{"compound": "yttrium lutetium copper carbide (YLu3Cu4C4)", "space_group": "Cmmm", "method": "SevenNet-l3i5 (machine-learned potential)", "energy of formation [eV/atom]": -0.28}
{"compound": "CaPdO3", "space_group": "P63mc", "method": "AM05", "remark": "doubtful", "mean electron mass [m_e]": 3.68}
{"compound": "Mg2AgAl", "space_group": "P63/mmc", "method": "AM05", "energy of formation [eV/atom]": -0.08}
{"compound": "magnesium zinc oxide (MgZnO2)", "space_group": "R3m", "method": "r2SCAN", "lattice constant a [Å]": 3.225, "lattice constant c [Å]": 31.50, "density [g/cm³]": 4.272, "mean distance to the nearest neighbour [Å]": 1.969}
{"compound": "zircon-type YbAsO4", "system": "+3% uniaxial strain along [001], other dimensions held", "method": "MACE-MPA-0 (machine-learned potential)", "energy relative to the unstrained cell [meV/atom]": 7.133, "uniaxial stress, positive in tension [GPa]": 5.078}
{"compound": "Ti3Pt intermetallic", "space_group": "Cmcm", "method": "HSE06", "remark": "doubtful: it relaxed to a cell whose proportions differ from the given one's by over 8%; without LO-TO splitting", "top optical phonon [cm-1]": 296}
{"compound": "uranium palladium silicide (UPd2Si2)", "space_group": "I4/mmm", "method": "MACE-MPA-0 (machine-learned potential)", "energy of formation [eV/atom]": -0.63}
{"compound": "sodium aluminum oxide (NaAlO2)", "space_group": "P6_3/mmc", "method": "DD-RSH-CAM", "computed band gap [eV]": 4.80}
{"compound": "calcium yttrium zirconium oxide (CaY2ZrO6)", "space_group": "R3", "system": "+4.5% shear strain between [0001] and [11-20]", "method": "HSE06", "computed band gap [eV]": 6.27}
{"compound": "h-Al2Ti", "system": "+4.5% shear strain between [001] and [010]", "method": "PBEsol", "reflectance at 589 nm [%]": 55.94, "refractive index at 589 nm": 3.110, "extinction coefficient at 589 nm": 3.368, "refractive index at 193 nm": 1.184, "extinction coefficient at 193 nm": 3.137}
{"compound": "SrMg2F6", "space_group": "C2/m", "method": "SevenNet-0 (machine-learned potential)", "energy of formation [eV/atom]": -3.62}
{"compound": "Sn2Pb2SSe3", "space_group": "P4mm", "method": "PET-OMAD-S (machine-learned potential)", "energy of formation [eV/atom]": -0.49}
{"compound": "Ce4Pt3Au intermetallic", "space_group": "Pmm2", "method": "PET-OMat-S (machine-learned potential)", "energy of formation [eV/atom]": -0.97}
{"compound": "tin telluride (SnTe2)", "space_group": "P6_3mc", "system": "-3% biaxial strain in the (0001) plane, other dimensions held", "method": "r2SCAN-L", "remark": "doubtful", "density of states within about 0.2 eV of the Fermi level [states/eV per atom]": 0.389}
{"compound": "TiCo3 intermetallic", "space_group": "Fm-3m", "method": "TPSS", "density of states within about 0.2 eV of the Fermi level [states/eV per atom]": 1.469, "mean Fermi velocity [10⁵ m/s]": 1.980, "spin polarisation near the Fermi level [%]": -52.15, "largest spin moment on one atom [μB]": 1.824}
{"compound": "nickel silicide (NiSi)", "space_group": "P4/mmm", "method": "PBEsol", "computed band gap [eV]": 0.00, "expt.": "NiSi (Pnma): band gap = 0 eV (metallic, no gap)"}
{"compound": "TiAl7 intermetallic", "space_group": "Fm-3m", "method": "HSE06", "volume [Å³/atom]": 16.0}
{"compound": "Mn3NP", "space_group": "Cmcm", "system": "spins alternating (100) planes", "method": "OFR2", "remark": "doubtful: it includes the strain energy of another functional's geometry", "energy relative to the ferromagnetic start [meV per Mn atom]": 12.60}
{"compound": "SrIn5O8", "space_group": "F-43m", "method": "MACE-MPA-0 (machine-learned potential)", "energy of formation [eV/atom]": -1.85}
{"compound": "molybdenum sulfide (MoS2)", "space_group": "P6_3mc", "method": "r2SCAN+rVV10", "volume [Å³/atom]": 17.8, "expt.": "MoS2 (R3m): volume = 17.61 Å³/atom (diffraction)"}
{"compound": "sodium silver carbide (NaAgC2)", "space_group": "P4_2/mmc", "method": "LDA", "energy of formation [eV/atom]": 0.69}
{"compound": "Nb6C5N", "space_group": "P-31m", "method": "MS2", "remark": "doubtful: it includes the strain energy of another functional's geometry", "energy of formation [eV/atom]": -0.61}
{"compound": "CrPt4 intermetallic", "space_group": "P-1", "system": "-3.6% biaxial strain in the (100) plane", "method": "PBEsol", "net moment [μB/atom]": 0.00}
{"compound": "potassium tantalum oxide (KTaO3)", "space_group": "Pm-3m", "system": "-1% biaxial strain in the (110) plane", "method": "GLLB-SC", "computed smallest direct gap [eV]": 4.967, "expt.": "unstrained KTaO3 (Pm-3m): smallest direct gap = 4.15 eV (295 K, spectroscopic ellipsometry)"}